{"compound": "hcp Zn", "space_group": "P63/mmc, no. 194", "system": "+2% uniaxial strain along [0001]", "method": "r²SCAN", "density of states within about 0.2 eV of the Fermi level [states/eV per atom]": 0.182, "uniaxial stress, positive in tension [GPa]": 2.594}
{"compound": "cubic perovskite LaCoO3", "method": "r²SCAN", "density of states within about 0.2 eV of the Fermi level [states/eV per atom]": 0.746, "spin polarisation near the Fermi level [%]": -78.18, "largest spin moment on one atom [μB]": 1.344}
{"compound": "tantalum niobium tungsten carbide Ta2NbW2C5", "space_group": "C2/m, no. 12", "system": "-0.75% uniaxial strain along [001]", "method": "PET-OMAD-S (machine-learned potential)", "energy relative to the unstrained cell [meV/atom]": 0.543, "uniaxial stress, positive in tension [GPa]": -2.074}
{"compound": "Li2SrTaNbO7", "space_group": "I4mm, no. 107", "method": "HSE06@PBE", "calculated band gap [eV]": 3.58}
{"compound": "TaSTe", "space_group": "F-43m, no. 216", "method": "r²SCAN", "remark": "doubtful", "density of states within about 0.4 eV of the Fermi level [states/eV per atom]": 0.637}
{"compound": "Li2SbNbO6", "space_group": "R-3, no. 148", "method": "PBEsol", "hole mass (harmonic mean over directions) [m_e]": 2.041}
{"compound": "Ga3AsSb2", "space_group": "Imm2", "system": "+5.4% shear strain between [010] and [001]", "method": "PBE0", "calculated smallest direct gap [eV]": 1.169}
{"compound": "Li2CuAlAs2", "space_group": "R3m", "system": "at 10 GPa", "method": "vdW-DF-cx", "calculated band gap [eV]": 0.00}
{"compound": "CuAu-ordered InGaP2", "space_group": "P-4m2", "method": "GW (G₀W₀@PBE)", "calculated band gap [eV]": 1.31, "experiment": "InGaP2 (alloy, F-43m): band gap 1.9 eV (295 K)"}
{"compound": "Ag-Cu-Sn compound AgCu5Sn2", "space_group": "Pm, no. 6", "method": "PBEsol", "remark": "doubtful", "density of states within about 0.2 eV of the Fermi level [states/eV per atom]": 0.277}
{"compound": "calcium strontium zirconium oxide CaSrZr2O6", "space_group": "P4/mmm, no. 123", "method": "rigid-ion Morse (force field)", "volume [Å³ per atom]": 14.2}
{"compound": "BC8 C", "system": "at 2.5 GPa", "method": "PBE", "volume [Å³ per atom]": 5.6, "experiment": "C (Fd-3m) at ambient pressure: volume 5.67 Å³/atom (323 K, diffraction)"}